Q: What does AM05 give for cadmium carbodiimide [R-3m]?
A: The cell volume per atom is 13.3 Å^3/atom.
Experimentally, it has a volume of 13.10 Å³/atom (diffraction).

Q: What does HSE give for InGa2AlN2As2 [Cm]?
A: The cell volume per atom is 17.0 Å^3/atom.